First-principles data

- KO3Cl [Pnma], shear strain of +4.5% between the [001] and [100] directions: HSE06@PBE (remark: doubtful: the step to a band edge, which was taken from another method's bands, may not hold here) calculated minimum direct band gap 7.395 eV; vs observed: unstrained KO3Cl (P21/m): band gap 8.0 eV (reflection and photoemission yield spectra)
- BaSrHfTiO6 [Pmm2]: HSE calculated minimum direct band gap 4.154 eV
- K2NiF4-type Ba2PbO4, shear strain of +1.8% between the [001] and [110] directions: WC calculated minimum direct band gap 1.564 eV
- cristobalite-type BAsO4 [I-4], +2% uniaxial strain along [110]: PBE0@PBE calculated minimum direct band gap 7.473 eV